DFT results

When Sn_Sb (5-fold site) in orthorhombic BiRh4Sb3Sr2 in C222 (on 1 of 9 sublattice sites) is calculated with AM05 (remark: doubtful: it includes the strain energy of another functional's geometry), the substitutional energy is 0.29 eV. When a free-standing 2D crystal of monoclinic At2Br in C2 (3-layer) is calculated with r²SCAN+D3(BJ), the mean nearest-neighbour (NN) spacing is 2.859 angstrom, the out-of-plane distance between the outermost atoms is 10.83 angstrom and the mean interlayer d-spacing is 3.939 angstrom. We ran PET-MAD-S 1.6 (machine-learned potential) on the (10-10) surface of YCuZn in P-62m (6.1 Å film) and found that its surface energy is 1.55 J/m². When neutral V_Al in tetragonal Al2CMn2Y in P4/mmm (24-atom supercell, referenced to the pure elements) is calculated with SCAN+rVV10 (remark: doubtful: it includes the strain energy of another functional's geometry), the defect formation enthalpy ΔHf is 2.05 eV. When Fe2PtCo6 in C2/m is calculated with PBEsol+DMFT, the largest long-lived d-shell local moment in the paramagnetic state is 1.910 μ_B and the maximum short-time (τ = 0) d-shell moment is 2.435 μ_B. We ran GW (G₀W₀@r²SCAN) on orthorhombic magnesium heptaboride (MgB7) in Imma and found that its calculated largest energy gap near the Fermi level is 2.101 eV and its calculated occupied-unoccupied gap is 2.101 eV. Experimentally, MgB7 (Imma) has a band gap of 1.9 eV (single crystal, UV-vis spectroscopy). When S_As (site 1 of 4) in rhombohedral As4CdIn4Se in R3m (on 1 of 16 sublattice sites) is calculated with DFT (LDA) (remark: doubtful: it includes the strain energy of another functional's geometry), the substitutional energy is -0.44 eV. We ran SevenNet-0 (machine-learned potential) on Pt2NiAl4 in R-3m and found that its volume per atom is 15.1 A^3/atom. When Cr_Zn in LN-type zinc metatitanate (on 1 of 8 sublattice sites) is calculated with DFT-HSE06 (remark: doubtful: it includes the strain energy of another functional's geometry), the substitutional energy is -0.35 eV. We ran DFT-r2SCAN on Li_Pd (next to 3 Ca and 6 In) in trigonal CaInPd in P31m (on 1 of 9 sublattice sites) and found that its N(E) within ~0.4 eV of EF is 0.464 states/eV per atom. When the (100) surface of CaTi2WO8 in C2/m (10.5 Å film) is calculated with HSEsol+SOC, the electron affinity (EA) is 4.68 eV. We ran DFT-PBEsol on the (110) surface of Sc4ZrRh in C2/m (12.6 Å film) and found that its N(E) within ~0.2 eV of EF is 1.127 states/eV per atom. When a neutral Te-on-S antisite in Mg4STe3 in Pmm2 (32-atom cell, from the pure elements) is calculated with r²SCAN+D3(BJ)-ATM+SOC (remark: doubtful: it includes the strain energy of another functional's geometry), the defect formation enthalpy ΔHf is 1.12 eV. When Cd_Cu in tetragonal Br4Cu2Zn in P-42m (on 1 of 8 sublattice sites) is calculated with DFT-PBEsol, the calculated largest energy gap near the Fermi level is 0.664 eV and the calculated occupied-unoccupied gap is 0.000 eV. We ran DFT-PBEsol on a (100) film of Ba2MgAsSb (about 10 Å thick (on the ordered crystal's own axes), with Sr for the outermost Ba) and found that its electron affinity (EA) is 2.93 eV. When orthorhombic nickel monosilicide (NiSi) in Pmmn is calculated with MS0, the N(E) within ~0.4 eV of EF is 0.257 states/eV per atom. We ran r²SCAN+SOC on tetragonal Ag2BaSb2 in P4/nmm and found that its volume per atom is 27.3 A^3/atom. When tetragonal InRh2Zr2(100) surface in P4/mbm (3.7 Å thick film) is calculated with r²SCAN+D3(BJ)-ATM+SOC, the surface energy is 2.03 J/m². When neutral V_K (site 2 of 3) in rhombohedral ClF4K5 in R-3m (40 atoms/cell) is calculated with DFT-PBEsol, the net magnetic moment of the simulation cell (spin only) is 1 μ_B and the maximum local spin moment is 0.271 μ_B. We ran MS-PBEl on a neutral Al-on-Cu antisite in AgCuAl6 in Fm-3m (32-atom cell, from the pure elements) (remark: doubtful: it includes the strain energy of another functional's geometry) and found that its defect formation enthalpy ΔHf is 0.09 eV. We ran DFT-PBEsol on cubic Ba2LiO6Ru in Fm-3m (remark: doubtful) and found that its lowest zone-center optical phonon frequency (negative if imaginary) is 112.2 1/cm. When orthorhombic BeS2Zn in Pmc21 is calculated with mTASK, the hole conductivity effective mass (directional harmonic mean) is 0.656 m0. We ran DFT-PBEsol on tetragonal C5Ta3V2(110) surface in I4/mmm (4.3 Å thick film) and found that its E_vac − EF is 3.56 eV. When orthorhombic CoPtW(010) surface in Imm2 (9.2 Å thick film) is calculated with DFT-PBEsol, the E_vac − EF is 4.88 eV.